DFT results

* Hg4S3Te (space group P-4m2): B1WC (remark: doubtful: the k-mesh, or the interpolation on it, may be too coarse) calculated band-gap energy 0.4 eV
* Zn6SSe2Te3 (space group Pm): HSE06 calculated band-gap energy 1.9 eV
* zinc diarsenide (ZnAs2) (space group P-3m1): HISS+SOC calculated band-gap energy 0.0 eV; vs expt.: ZnAs2 (monoclinic, P21/c): band gap = 1.05 eV (exciton optical spectroscopy)
* Mg2CdO3 (space group P-3m1): GW (G0W0@r2SCAN) calculated band-gap energy 4.1 eV
* chalcostibite copper antimony disulfide (space group Pnma), biaxially strained by -1.2% in the (100) plane: HSE06 calculated band-gap energy 1.6 eV; vs expt.: unstrained CuSbS2 (Pnma): band gap = 1.5 eV (approximate)
* ScCl3 (space group R-3): evGW@r2SCAN calculated band-gap energy 8.1 eV
* ScGe2TaO8 (space group I-4): B3LYP calculated band-gap energy 5.5 eV
* LaMn2Si2 (space group I4/mmm): HSE06 calculated band-gap energy 0.0 eV
* Rh4Pt (space group I4/m), on the lattice of Rh4Ni: HSE06 calculated band-gap energy 0.0 eV
* Be4IrGa (space group F-43m): PBEsol calculated band-gap energy 0.3 eV
* Cd6ZnSe7 (space group R3m), keeping the Cd6ZnS7 lattice: PBEsol calculated band-gap energy 0.7 eV
* In3AsN2 (space group Cmc2_1): HSE06 calculated band-gap energy 0.6 eV
* barium molybdate (BaMoO4) (space group Cmcm): MN12-SX calculated band-gap energy 5.7 eV; vs expt.: BaMoO4 (scheelite, I41/a): optical gap = 4.47 eV (powder, ball-milled 30 min at 850 rpm, crystallite size 27 nm, UV-Vis absorption)
* TlCu3O2 (space group P-3m1): HSE06 (remark: doubtful: two programs disagree under PBEsol) calculated band-gap energy 1.5 eV
* CaYPt2 (space group Fm-3m): HSE06 calculated band-gap energy 0.0 eV
* YSn3As4 (space group Pm-3m): r2SCAN calculated band-gap energy 0.0 eV
* Ba2TiS2Se2 (space group I4/mmm): HSE06 calculated band-gap energy 0.5 eV
* Ag2MgGeTe4 (space group I-4): r2SCAN calculated band-gap energy 0.6 eV
* InGaAl2N4 (space group R-3m), biaxially strained by +1% in the (0001) plane: rev-vdW-DF2 calculated band-gap energy 1.9 eV
* Nb2Ru (space group P-3m1): HISS calculated band-gap energy 0.0 eV
* NaLiV2S4 (space group P-3m1): HSE06 calculated band-gap energy 0.9 eV
* CsMgBr3 (space group P63/mmc): B3LYP calculated band-gap energy 5.6 eV
* SiGe (space group R3m): PBEsol calculated band-gap energy 0.4 eV; vs expt.: Si0.5Ge0.5 (alloy, amorphous): optical gap = 1.45 eV (film, hydrogenated a-Si,Ge:H, about 50 at.% Ge, glow discharge, Tauc plot)
* 2-MnP4 (space group P-1): DD-RSH-CAM (remark: doubtful: the k-points may have missed a band edge, or a crossing of bands) calculated band-gap energy 1.9 eV; vs expt.: MnP4 (monoclinic 8-layer (8L), C2/c): band gap = 0.28 eV (single crystal, thermal gap, twice the resistivity activation energy, resistivity vs temperature)